First-principles data

## monoclinic Ge3Hf3N8 in Pm, No. 6
MACE-MPA-0 (machine-learned potential) results
average volume per atom: 14.4 A^3/atom

## CuPt-ordered InGaSb2
PBEsol results
average volume per atom: 31.6 A^3/atom

## monoclinic SrCr2F10 in C2, No. 5
PBE+U results
average volume per atom: 17.1 A^3/atom

## rhombohedral SnSiGe2 in R3m, No. 160, +2% biaxial strain in the (10-10) plane
PET-OMAD-S (machine-learned potential) results
average volume per atom: 25.3 A^3/atom

## tetragonal Sr2PH in P4/mmm, No. 123
PET-MAD-S 1.6 (machine-learned potential) results
average volume per atom: 25.0 A^3/atom

## orthorhombic GaAl2N3 in Immm, No. 71, -2% biaxial strain in the (001) plane
SevenNet-l3i5+D3(BJ) (machine-learned potential) results
average volume per atom: 8.4 A^3/atom

## In in I4/mmm
r²SCAN results
average volume per atom: 26.0 A^3/atom
experiment: volume 25.49 Å³/atom (diffraction)

## wurtzite GaP in P6_3mc, No. 186, +0.75% biaxial strain in the (0001) plane
GFN1-xTB (tight binding) results
average volume per atom: 22.8 A^3/atom
experiment: unstrained GaP (F-43m): volume 20.24 Å³/atom (diffraction)

## rhombohedral SrHgF3 in R3c, No. 161
PET-MAD-S 1.6 (machine-learned potential) results
average volume per atom: 19.0 A^3/atom

## trigonal Ge5Si7 in P3m1, No. 156
SevenNet-l3i5 (machine-learned potential) results
average volume per atom: 21.7 A^3/atom

## orthorhombic NiGe in Pnma, No. 62, +1.6% uniaxial strain along [100]
PBE results
average volume per atom: 13.8 A^3/atom
experiment: unstrained NiGe (Pnma): volume 13.40 Å³/atom (diffraction)

## monoclinic Au3Ag2Sn in C2/m, No. 12, +2.4% biaxial strain in the (001) plane
PBEsol results
average volume per atom: 18.3 A^3/atom

## trigonal Se in P3_121, No. 152
LDA results
average volume per atom: 22.8 A^3/atom
experiment: volume 26.10 Å³/atom (diffraction)

## cubic AsTe in Fm-3m, No. 225, +2.4% uniaxial strain along [111]
PBEsol results
average volume per atom: 25.1 A^3/atom

## orthorhombic W2Al2BC in Amm2, No. 38
PET-MAD-S 1.6 (machine-learned potential) results
average volume per atom: 11.3 A^3/atom

## cubic Cs2YAgF6 in Fm-3m, No. 225
r²SCAN results
average volume per atom: 19.6 A^3/atom

## paraelectric LiTaO3, +4.5% biaxial strain in the (0001) plane
PET-OMat-S+D3(BJ) (machine-learned potential) results
average volume per atom: 11.3 A^3/atom
experiment: unstrained LiTaO3 (R3c): volume 10.57 Å³/atom (293 K, diffraction)

## B2 CsBr
PBE results
average volume per atom: 42.1 A^3/atom

## tetragonal PbHfO2S in P4/mmm, No. 123
optB88-vdW results
average volume per atom: 17.5 A^3/atom

## monoclinic HfZrSn2S8 in C2/m, No. 12, -0.5% uniaxial strain along [010]
r²SCAN results
average volume per atom: 23.6 A^3/atom

## orthorhombic HgZn2S2Se in Imm2, No. 44
PW91 results
average volume per atom: 23.8 A^3/atom

## Zn5S3Se2 in R3m
PET-MAD-S 1.6+D3(BJ) (machine-learned potential) results
average volume per atom: 20.5 A^3/atom

## tetragonal BiOI in P4/nmm, -0.8% biaxial strain in the (001) plane
PBE+D3(BJ) results
average volume per atom: 24.1 A^3/atom
experiment: unstrained BiOI (P4/nmm): volume 24.16 Å³/atom (diffraction)

## hexagonal Cs2Pt in P6_3/mmc, No. 194
optB88-vdW results
average volume per atom: 39.1 A^3/atom

## KCoF3 in P4/mmm, at 6 GPa
MACE-MPA-0 (machine-learned potential) results
average volume per atom: 13.0 A^3/atom
experiment: KCoF3 (Pm-3m) at ambient pressure: volume 13.49 Å³/atom (diffraction)

## orthorhombic Pb2HfZrS6 in Pmm2, No. 25
PET-OMat-S (machine-learned potential) results
average volume per atom: 26.2 A^3/atom

## tetragonal Ca2ScVO6 in I4/m, No. 87, -1% biaxial strain in the (001) plane
r2SCAN+rVV10 results
average volume per atom: 11.2 A^3/atom

## tetragonal NaAlSi in P4/nmm, No. 129, -1% biaxial strain in the (110) plane
PBE results
average volume per atom: 20.7 A^3/atom
experiment: unstrained NaAlSi (P4/nmm): volume 21.03 Å³/atom (diffraction)

## rhombohedral Hf3Ti2N5 in R-3m, No. 166, -1.6% biaxial strain in the (0001) plane
MACE-MPA-0 (machine-learned potential) results
average volume per atom: 10.7 A^3/atom

## Cd3MgZn2O6 in P31m
PET-OMat-S (machine-learned potential) results
average volume per atom: 14.6 A^3/atom

## W3MoSi8 in P2/m, -3.6% biaxial strain in the (010) plane
MACE-MPA-0 (machine-learned potential) results
average volume per atom: 12.8 A^3/atom

## InGaZnO4 in R3m, -3% uniaxial strain along [0001]
CHGNet 0.3.0 (machine-learned potential) results
average volume per atom: 12.1 A^3/atom